Simulation summary

r2SCANh gives BiScO$_{4}$ (space group P2/c) a computed least direct gap of 2.55 eV, a computed band gap with spin-orbit coupling of 2.55 eV, a density of 7.05 g/cm³ and an energy above competing phases of 28 meV/atom.

r2SCAN predicts that the (100) face of BaAuSi (space group P2$_{1}$3) has a surface energy of 0.8 J/m².

r2SCAN gives the (100) face of ScPtGe (space group Pnma) a surface energy of 1.5 J/m².

r2SCAN+rVV10 predicts that SrP$_{6}$N$_{12}$H$_{4}$ (space group Fmm2) has a magnetic moment of 0.0 μB per atom.

r2SCAN gives Sr$_{4}$IrO$_{6}$ (space group R-3c) a volume of 15 Å³ per atom. In the lab, it shows a volume of 14.79 Å³/atom (diffraction).

r2SCAN+rVV10 predicts that Rb$_{2}$Ag$_{2}$SnTe$_{4}$ (space group Fmm2) has a magnetic moment of 0.0 μB per atom.

G0W0 with spin-orbit coupling gives AlAsO$_{4}$ (space group I-4) a computed band gap of 8.6 eV.

Boltzmann equation in r2SCAN gives defect chalcopyrite CdGa2Te4 (space group I-4) a share of the lattice thermal conductivity that is tunnelling between modes at 300 K by the Boltzmann equation in r2SCAN of 1.11 %, a ratio of the best direction's lattice thermal conductivity to the worst's at 300 K by the Boltzmann equation in r2SCAN of 1.19, a lattice thermal conductivity in its worst direction at 300 K by the Boltzmann equation in r2SCAN of 3.37 W/(m K), a mean width of the phonons, as a share of their frequency, in r2SCAN at 300 K of 1.0 % and a mean lattice thermal conductivity at 300 K by the Boltzmann equation in r2SCAN of 3.58 W/(m K).

r2SCAN gives Au$_{3}$SnP$_{7}$ (space group P2$_{1}$/m) a volume of 19 Å³ per atom.

r2SCANh gives ordered Sr$_{0.75}$Ca$_{0.25}$O (space group Pm-3m) a computed band gap of 4.7 eV.

Boltzmann equation in r2SCAN gives Cu3AsSe3S (space group Cm) (remark: without scattering by electrons) a ratio of the best direction's lattice thermal conductivity to the worst's at 300 K by the Boltzmann equation in r2SCAN of 1.11, a lattice thermal conductivity in its worst direction at 300 K by the Boltzmann equation in r2SCAN of 3.69 W/(m K) and a mean lattice thermal conductivity in r2SCAN at 300 K of 3.92 W/(m K).

HSE06 gives MgZn2Se3 (space group Cmc21) a volume of 24 Å³ per atom.

HSE06+D3 gives InGa$_{2}$Te$_{3}$ (space group C2/m) (remark: relaxed again to an a axis 7% shorter than its try's, with a line 99% as strong at 173 cm⁻¹) a frequency of the strongest infrared line in HSE06 of 182 cm⁻¹.

r2SCAN predicts that MgBe$_{2}$Te$_{3}$ (space group Cmc2$_{1}$) (temperature: 900, carriers: electrons, doping: 19) has a mobility of electrons at 900 K by AMSET along the second-best axis of 19 cm²/(V s), a share of polar phonons in the pure crystal's scattering of electrons at 900 K of 84 %, a rate at which polar phonons scatter electrons in the pure crystal at 900 K of 141.9 per ps, a mobility with 10¹⁹ electrons per cm³ at 900 K by AMSET of 13 cm²/(V s), a conductivity with 10¹⁹ electrons per cm³ at 900 K by AMSET of 21 S/cm and a peak power factor with electrons at 900 K by AMSET along the best axis of 51.9 μW/(cm K²).

HSE06 predicts that CaSiO$_{3}$ (space group P2$_{1}$/c) has a computed least direct gap of 6.75 eV.

HSE06 predicts that YS$_{2}$ (space group C2/m) has a formation energy of -1.9 eV per atom.

r2SCAN gives CaReN3 (space group C2/c) a formation energy of -0.7 eV per atom.

r2SCAN+DMFT at 600 K with a fixed double counting, paramagnetic, from the conductivity under 0.5 eV predicts that Fe$_{5}$Ir$_{3}$ (space group Cmmm) has a plasma energy of the conductivity under 0.5 eV by DMFT of 5.44 eV.

derived from AMSET without the carriers' screening of phonons (r2SCAN's bands fitted to HSE06's, with spin-orbit coupling), and from the phonons' Boltzmann equation (r2SCAN+rVV10) predicts that ZnCN$_{2}$ (space group I-42d) has a peak figure of merit with holes at 600 K for the lattice scaled from 300 K of 0.143.

r2SCAN predicts that InAlN2 (space group Pna21) has a volume of 13 Å³ per atom.

r2SCAN gives the (101) face of Hf$_{2}$Ge (space group I4/mcm) a work function of 3.5 eV.

r2SCAN gives Gd$_{6}$WO$_{12}$ (space group R-3) (remark: without scattering by spins) a lattice thermal conductivity along a at 300 K by the Boltzmann equation in r2SCAN of 3.65 W/(m K), a lattice thermal conductivity along b at 300 K by the Boltzmann equation in r2SCAN of 3.65 W/(m K), a lattice thermal conductivity along c at 300 K by the Boltzmann equation in r2SCAN of 4.69 W/(m K), a mean lattice thermal conductivity with one isotope of each element at 300 K by the Boltzmann equation in r2SCAN of 4.01 W/(m K) and a lattice thermal conductivity in its best direction at 300 K by the Boltzmann equation in r2SCAN of 4.69 W/(m K).

PBEsol gives YAuSi (space group P6$_{3}$mc) a shear modulus of 46 GPa and a Young's modulus of 119 GPa.

r2SCAN, for the best-conducting or the mean polarisation gives InZr$_{3}$N$_{2}$ (space group P6$_{3}$/mmc) (remark: above a zero of ε1 at 0.49 eV that is too damped to count) an energy of the lowest plasmon for the best-conducting or the mean polarisation of 14.46 eV.

r2SCAN predicts that the (001) face of Pm$_{2}$Ag (space group P4/mmm) has a surface energy of 0.9 J/m².

r2SCAN+DMFT at 600 K with a fixed double counting predicts that Zr$_{3}$Co$_{8}$Ga (space group R3m) has a resistivity's change with a tenth of the assumed scattering rate of 72 %.

r2SCAN predicts that ordered Ba$_{0.4}$Sr$_{0.4}$Ca$_{0.2}$TiO$_{3}$ (space group Pm) has a formation energy of -3.4 eV per atom.

r2SCAN+rVV10 gives the (22-1) surface of VSbO5 (space group C2/c) a surface energy of 1.0 J/m².

r2SCAN+rVV10 gives the (110) face of In$_{8}$Se (space group I4/mmm) a work function of 3.8 eV.

r2SCAN+D4 gives rhombohedral Bi$_{2}$Te$_{3}$ (space group R-3m) a density of 7.51 g/cm³ and an energy above competing phases of -64 meV/atom. Measurements on Bi2Te3 (R-3m) find a density of 7.65 g/cm³ (tellurobismuthite).

r2SCAN+rVV10 predicts that 2H-MoS2 (space group P63/mmc) has a volume of 18 Å³ per atom. Experiment gives it a volume of 17.73 Å³/atom (diffraction).

r2SCAN, from the optical spectrum predicts that T2-phase Ta$_{5}$GeB$_{2}$ (wavelength: 633, thickness: 10) has a plasma energy of the free electrons of 3.56 eV.